When orthorhombic Hf2CrN3 in Immm, orthorhombic is calculated with r2SCAN meta-GGA, the total magnetic moment per atom is 0.43 μ_B/atom.
We ran DFT-LDA on Ti2Nb3N5 in P-6m2 and found that its total magnetic moment per atom is 0.00 μ_B/atom.
When cubic Cs2KMoF6 in Fm-3m, cubic is calculated with r2SCAN+D3(BJ)-ATM, the total magnetic moment per atom is 0.30 μ_B/atom.
When 1T-VS2 in P-3m1, trigonal (under uniaxial strain of +1.2% in the [11-20] direction) is calculated with r2SCAN-L, the total magnetic moment per atom is 0.32 μ_B/atom.
When orthorhombic NbVRh2Pt2Zn2 in C222, orthorhombic is calculated with r2SCAN meta-GGA, the total magnetic moment per atom is 0.12 μ_B/atom.
We ran HSE06 hybrid DFT on cubic Co4Hf3V in Im-3m, cubic and found that its total magnetic moment per atom is 0.67 μ_B/atom.
When monoclinic Cd2MnI5Cl in Cm, monoclinic (ε = +3% along [100], all other strain components zero) is calculated with HSE06 hybrid DFT, the total magnetic moment per atom is 0.56 μ_B/atom.
When hexagonal CsVI3 in P63/mmc, hexagonal is calculated with PBEsol+SOC (remark: not the ground state), the total magnetic moment per atom is 0.60 μ_B/atom.
When Y2TiNbGe2 in P-4m2 is calculated with HSE06 hybrid DFT, the total magnetic moment per atom is 0.07 μ_B/atom.
We ran r2SCAN+SOC on CsCoO2 in P4/nmm (remark: not the ground state) and found that its total magnetic moment per atom is 1.00 μ_B/atom.
When VInO2 in R-3m is calculated with r2SCAN meta-GGA, the total magnetic moment per atom is 0.46 μ_B/atom.
We ran DFT-LDA on tetragonal FePd3 in I4/mmm, tetragonal and found that its total magnetic moment per atom is 1.00 μ_B/atom. When FePd3 (Pm-3m) is measured, the saturation moment per atom is 1.147 μB (experimental moment per unit cell).
When orthorhombic TiMnAu4 in Cmmm, orthorhombic is calculated with r2SCAN+rVV10, the total magnetic moment per atom is 0.79 μ_B/atom.
We ran PBEsol+SOC on VFe in Pm-3m and found that its total magnetic moment per atom is 0.42 μ_B/atom. In experiments on it, the saturation moment per atom is 0.41 μB (saturation magnetisation).
When B2 FeAl is calculated with SCAN, the total magnetic moment per atom is 0.37 μ_B/atom.
We ran r2SCAN meta-GGA on hexagonal Mn2Ge in P63/mmc, hexagonal (biaxial ε∥ = -1%, (0001) plane) and found that its total magnetic moment per atom is 2.11 μ_B/atom.